Simulation summary

At the DFT (r2SCAN) level, orthorhombic ordered Al₀.₆Ga₀.₄P₀.₂As₀.₈ (Imm2, no. 44) shows a formation energy of -0.58 eV/atom.

According to DFT (r2SCAN), rhombohedral Al1 Cd1 Sb1 Se1 (R3m, no. 160) has a density of 4.860 g/cm³, a mean distance to the nearest neighbour of 2.555 Å, a lattice constant a of 4.353 Å, a lattice constant c of 21.25 Å and a mean distance from the Sb site to its 4 nearest neighbours of 2.688 Å.

At the DFT (r2SCAN) level, trigonal C1 V2 (P3̄m1, no. 164) (+1% [0001] uniaxial strain) shows a volume of 10.8 Å³/atom. Experiment gives unstrained C1 V2 (Pbcn) a volume of 10.99 Å³/atom (diffraction).

At the DFT (PBEsol) level, orthorhombic Ba1 In1 Pd1 Zn2 (Imm2, no. 44) (P = 2 GPa) shows a volume of 21.9 Å³/atom.

At the DFT-LDA level, rhombohedral Ga5 N2 P3 (R3m, no. 160) (remark: doubtful: it includes the strain energy of another functional's geometry) shows a formation energy of -0.37 eV/atom.

At the DFT-LDA level, cubic Al2 Sr1 Y1 (Fm3̄m, no. 225) shows a bulk modulus of 52 GPa.

According to DFT (r2SCAN), tetragonal In2 N4 Sc1 Y1 (P4mm, no. 99) (-2% [001] uniaxial strain) has a calculated band gap of 0.89 eV.

At the DFT (PBEsol) level, hexagonal Ge1 Mn2 (P6₃/mmc, no. 194) (under biaxial strain of +0.5% in the (0001) plane) shows a volume of 12.2 Å³/atom.

According to PBEsol+D3(BJ), monoclinic Cs1 Na1 O2 Zn1 (C2/c, no. 15) has a volume of 15.9 Å³/atom.

At the DFT-LDA level, Pt (Fm-3m) (+3% uniaxial strain along [001]) shows a volume of 14.8 Å³/atom. In the lab, unstrained Pt (Fm-3m) shows a volume of 15.09 Å³/atom (diffraction).

According to DFT (r2SCAN), hexagonal Ga3 Ge2 Ti3 Zn1 (P6̄2m, no. 189) has a calculated band gap of 0.00 eV.

At the DFT (PBEsol) level, monoclinic Ca1 Pb4 S2 Se3 (Cm, no. 8) (remark: doubtful) shows a static dielectric constant of 72.9.

At the DFT (PBEsol) level, L12 Pt₃Ni (Pm3̄m, no. 221) (+4.5% [110]/[001] shear strain) (remark: doubtful) shows a net magnetic moment of 0.30 μB/atom.

According to rVV10, trigonal Mo1 Pt1 Te4 (P3̄m1, no. 164) has a formation energy of -0.11 eV/atom.

According to DFT-LDA, HgGeS (P3m1) (remark: doubtful: it relaxed to a cell whose proportions differ from the given one's by over 8%) has a density of states within about 0.2 eV of the Fermi level of 0.145 states/eV per atom, an elastic constant C11 of 65.75 GPa, an elastic constant C12 of 23.07 GPa, an elastic constant C13 of 26.20 GPa, an elastic constant C33 of 15.89 GPa and an elastic constant C44 of -0.80 GPa.

According to DFT (r2SCAN), MgCd3Te4 (Pmm2) has a static dielectric constant of 9.7.